Calculated properties

According to PBE, half-Heusler AsCoZr has a D_calc of 7.51 g/cm³, a ΔE vs. competing phases of 11 meV per atom and an atomisation energy per atom of 5.60 eV/atom.
According to PBE, Ba2ClP (R-3m) has an atomic volume of 36.0 Å^3/atom. Measurements on it find a volume of 35.15 Å³/atom (diffraction).
At the r2SCAN level, BaLaMgO6Sb (P21/m) shows a D_calc of 6.59 g/cm³, a ΔE vs. competing phases of -28 meV per atom and an atomisation energy per atom of 5.58 eV/atom.
At the r2SCAN+U+rVV10 fit to orders, mean field level, β-H2NiO2 shows a T_N^MF (total-energy mapping) of 26 K.